MoF3 (Pm-3m): theory against experiment

### Lattice constant a
| source | value | notes |
|---|---|---|
| r2SCAN | 4.108 Å | calculated |
| experiment | 3.898 Å | diffraction |

### Volume
| source | value | notes |
|---|---|---|
| HSE06 | 16.97 Å³/atom | calculated |
| r2SCAN+U+rVV10 | 17.24 Å³/atom | calculated |
| AM05 | 16.99 Å³/atom | calculated |
| SCAN+rVV10 | 17.19 Å³/atom | calculated |
| PBEsol | 16.95 Å³/atom | calculated |
| PBE | 17.22 Å³/atom | calculated |
| r2SCAN | 17.33 Å³/atom | calculated |
| r2SCAN+U | 17.36 Å³/atom | calculated |
| experiment | 14.81 Å³/atom | diffraction |